Compound; Symmetry; Case; Theory; Remark; Result; experimental value
ordered Si₀.₁₂₅Ge₀.₈₇₅; No. 115; -; PBEsol; -; lowest optical phonon at the zone centre (negative if imaginary) 67.09 cm⁻¹; -
CsInW₂O₈; No. 164; -; r2SCAN; -; "lowest optical phonon at the zone centre (negative if imaginary) -35.73 cm⁻¹; mean electronic relative permittivity 2.695; long-wavelength refractive index (mean over directions) 1.642; birefringence (extraordinary less ordinary index) -0.035"; -
C₃S₂; No. 64; 1 GPa; LDA; -; lowest optical phonon at the zone centre (negative if imaginary) 42.15 cm⁻¹; -
W3Ir5; Amm2; -; MACE-MPA-0 (machine-learned potential); -; lowest optical phonon at the zone centre (negative if imaginary) 96.43 cm⁻¹; -
Mg₆Pd₂Zn; No. 164; -; PET-MAD-S 1.6 (machine-learned potential); -; lowest optical phonon at the zone centre (negative if imaginary) 37.70 cm⁻¹; -
PbSnS₂; No. 38; -; rVV10; -; lowest optical phonon at the zone centre (negative if imaginary) -78.95 cm⁻¹; -
Ta2W2Mo; I4mm; -; HSE06; -; lowest optical phonon at the zone centre (negative if imaginary) 94.76 cm⁻¹; -
Rb₂ZnO₂; No. 72; -; r2SCAN+D3(BJ); -; "lowest optical phonon at the zone centre (negative if imaginary) 54.76 cm⁻¹; mean electronic relative permittivity 3.234; long-wavelength refractive index (mean over directions) 1.798"; -
CsTaO3; Cmmm; -; SevenNet-l3i5 (machine-learned potential); -; lowest optical phonon at the zone centre (negative if imaginary) -202.1 cm⁻¹; -
InAl5As4P2; P3m1; -; PET-OMAD-S (machine-learned potential); -; "lowest optical phonon at the zone centre (negative if imaginary) 39.00 cm⁻¹; mean lattice thermal conductivity at 300 K 27.05 W/(m K); lattice thermal conductivity across the c axis at 300 K 31.62 W/(m K); lattice thermal conductivity along the c axis at 300 K 17.90 W/(m K); mean lattice thermal conductivity at 300 K with a single isotope of each element 27.08 W/(m K)"; -
Sc₃In₃GaN₇; No. 160; under biaxial strain of -1% in the (0001) plane; r2SCAN; -; "lowest optical phonon at the zone centre (negative if imaginary) 67.67 cm⁻¹; mean electronic relative permittivity 8.681; long-wavelength refractive index (mean over directions) 2.946"; -
3R-MoTe₂; No. 160; -; rVV10; -; "lowest optical phonon at the zone centre (negative if imaginary) 111.9 cm⁻¹; mean lattice thermal conductivity at 300 K 14.02 W/(m K); lattice thermal conductivity across the c axis at 300 K 19.87 W/(m K); mean lattice thermal conductivity at 300 K with a single isotope of each element 14.84 W/(m K)"; MoTe2 (P63/mmc): thermal conductivity 19 W/(m K) (single crystal, in the basal plane, 300 K, beam-offset TDTR)
In₆NbSbTe₄; No. 12; -; r2SCAN; -; lowest optical phonon at the zone centre (negative if imaginary) -133.7 cm⁻¹; -
TlSe-type In₀.₅Ga₀.₅Te; -; -; LDA; doubtful; lowest optical phonon at the zone centre (negative if imaginary) -45.30 cm⁻¹; -
antifluorite Mg₂Si; -; -; PET-OMAD-S (machine-learned potential); -; lowest optical phonon at the zone centre (negative if imaginary) 256.1 cm⁻¹; -
NiGa₂Al₆; No. 189; -; r2SCAN; -; lowest optical phonon at the zone centre (negative if imaginary) 96.14 cm⁻¹; -